Calculated properties

[rVV10] PdSeS (P2₁/c, no. 14), Br-for-S substitution, sublattice concentration 1/8: calculated gap between the highest occupied and lowest unoccupied levels = 0.000 eV
[HSE06] PbHfO3 (Pbam): calculated widest DOS gap near the Fermi level EF = 3.741 eV, calculated gap between the highest occupied and lowest unoccupied levels = 3.741 eV; vs experiment: band gap = 3.4 eV (perovskite, optical measurement)